| Compound | Space group | Theory | Result | experiment |
|---|---|---|---|---|
| monoclinic Cu4BeZnGe2Se6Te2 | Pm | r2SCAN | density 5.585 g/cm³; mean distance to the nearest neighbour 2.392 Å; lattice constant a 6.946 Å; lattice constant b 7.877 Å; lattice constant c 6.965 Å; β of the conventional cell 110.2 ° | - |
| tetragonal NiPdCu4Zn6 | I4/mmm | r2SCAN | density 8.920 g/cm³; mean distance to the nearest neighbour 2.529 Å; lattice constant a 4.111 Å; lattice constant c 17.88 Å; mean distance from Ni to its 12 nearest neighbours 2.673 Å; mean distance from Pd to its 12 nearest neighbours 2.673 Å | - |
| monoclinic Lu3ScHfN4 | Cm | r2SCAN | density 10.53 g/cm³; mean distance to the nearest neighbour 2.227 Å; lattice constant a 10.37 Å; lattice constant b 4.702 Å; lattice constant c 7.321 Å; β of the conventional cell 134.7 ° | - |
| LuScInF7 | Immm | r2SCAN | density 5.053 g/cm³; mean distance to the nearest neighbour 2.170 Å; lattice constant a 6.735 Å; lattice constant b 8.344 Å; lattice constant c 10.94 Å; mean distance from Sc to its 7 nearest neighbours 2.091 Å | - |
| LaSc3Co4Ge2Si2 | I4mm | r2SCAN | density 5.796 g/cm³; mean distance to the nearest neighbour 2.477 Å; lattice constant a 5.450 Å; lattice constant c 13.72 Å; mean distance from La to its 8 nearest neighbours 3.039 Å; mean distance from Sc to its 8 nearest neighbours 2.772 Å | - |
| hexagonal Y6NiGe2 | P-62m | r2SCAN | density 5.417 g/cm³; mean distance to the nearest neighbour 3.009 Å; lattice constant a 7.855 Å; lattice constant c 4.230 Å; mean distance from Ge to its 9 nearest neighbours 3.121 Å | - |
| monoclinic Y3Sc3AsS5 | Cm | r2SCAN | density 4.407 g/cm³; mean distance to the nearest neighbour 2.660 Å; lattice constant a 6.642 Å; lattice constant b 11.53 Å; lattice constant c 6.640 Å; β of the conventional cell 109.3 ° | - |
| monoclinic ordered Ga0.5Al0.25In0.25Te0.125Se0.375S0.5 | Cm | rev-vdW-DF2 | density 4.336 g/cm³; mean distance to the nearest neighbour 2.480 Å; lattice constant a 32.72 Å; lattice constant b 3.820 Å; lattice constant c 6.597 Å; β of the conventional cell 101.4 ° | - |
| zircon-type YbAsO4 | - | HSE06 | density 6.899 g/cm³; mean distance to the nearest neighbour 1.781 Å; lattice constant a 6.949 Å; lattice constant c 6.221 Å; mean distance from As to its 4 nearest neighbours 1.688 Å | a = 6.971, c = 6.243 Å (293 K, diffraction) |
| rhombohedral Rb3Ag3As2 | R-3m | HSE06 | density 4.879 g/cm³; mean distance to the nearest neighbour 2.958 Å; lattice constant a 6.279 Å; lattice constant c 21.83 Å; mean distance from Rb to its 14 nearest neighbours 3.850 Å | - |
| monoclinic MoCrAsP3 | Cm | r2SCAN | density 6.115 g/cm³; mean distance to the nearest neighbour 2.393 Å; lattice constant a 8.490 Å; lattice constant b 3.143 Å; lattice constant c 7.359 Å; β of the conventional cell 119.2 ° | - |
| tetragonal ordered Sr0.5Ca0.5CuCl4 | I422 | PBEsol | density 3.228 g/cm³; mean distance to the nearest neighbour 2.371 Å; lattice constant a 6.716 Å; lattice constant c 12.28 Å; mean distance from Sr to its 8 nearest neighbours 2.955 Å; mean distance from Ca to its 8 nearest neighbours 2.855 Å | - |
| tetragonal MgAlScCd | I4/mmm | r2SCAN | density 4.304 g/cm³; mean distance to the nearest neighbour 2.996 Å; lattice constant a 4.411 Å; lattice constant c 16.55 Å; mean distance from Mg to its 14 nearest neighbours 3.238 Å; mean distance from Al to its 14 nearest neighbours 3.212 Å | - |
| monoclinic TiPt3S3Te5 | Cm | r2SCAN+D3(BJ) | density 8.041 g/cm³; mean distance to the nearest neighbour 2.511 Å; lattice constant a 23.66 Å; lattice constant b 3.767 Å; lattice constant c 6.373 Å; β of the conventional cell 96.06 ° | - |
| monoclinic Ca4Mg2As2BiSb | Cm | HSE06 | density 4.022 g/cm³; mean distance to the nearest neighbour 2.831 Å; lattice constant a 16.61 Å; lattice constant b 4.433 Å; lattice constant c 7.734 Å; β of the conventional cell 90.26 ° | - |
| tetragonal Sc7BiO4S8 | I4mm | r2SCAN+D3(BJ) | density 3.989 g/cm³; mean distance to the nearest neighbour 2.303 Å; lattice constant a 5.188 Å; lattice constant c 26.11 Å; mean distance from Bi to its 4 nearest neighbours 2.291 Å; mean distance from Sc to its 4 nearest neighbours 2.354 Å | - |